Simulation summary

Ta (space group Pm3̄n) by optB86b-vdW → calculated band gap 0.00 eV [lab value: Ta (Im-3m): band gap = 0 eV (a metal, no gap)]
Al₂Se₂Te (space group I4₁md), at a pressure of 2 GPa by DD-r²SCANH → calculated band gap 3.73 eV
In4GaAs5 (space group Imm2) by HISS+SOC → calculated band gap 0.78 eV [lab value: In0.8Ga0.2As (alloy, zinc blende, F-43m): band gap = 0.55 eV (film, 77 K, photoluminescence)]
KNaAg₂Se₂ (space group P3̄m1) by hybrid DFT (HSE06) → calculated band gap 0.92 eV
FeB2 (space group Pnma), at 10 GPa by hybrid DFT (HSE06) → calculated band gap 1.22 eV
Rb₃NbO₄ (space group Imm2) by r²SCAN0 → calculated band gap 5.45 eV
KRbLaBiSe4 (space group P2/m) by evGW0@r²SCAN → calculated band gap 2.80 eV
CsLaHgBr₆ (space group P312), at a pressure of 1 GPa by evGW0@r²SCAN → calculated band gap 4.37 eV
CdSiBr6 (space group R-3) by DD-r²SCANH+SOC → calculated band gap 2.79 eV
Y₂W₂O₉ (space group P1̄), lattice fixed to that of La₂W₂O₉ by hybrid DFT (HSE06) → calculated band gap 4.42 eV
Ta₂VCN₂ (space group Pm) by hybrid DFT (HSE06) → calculated band gap 0.00 eV
Nb₂Ni (space group I4/mcm), under biaxial strain of +1.6% in the (100) plane by DFT (PBEsol) → calculated band gap 0.00 eV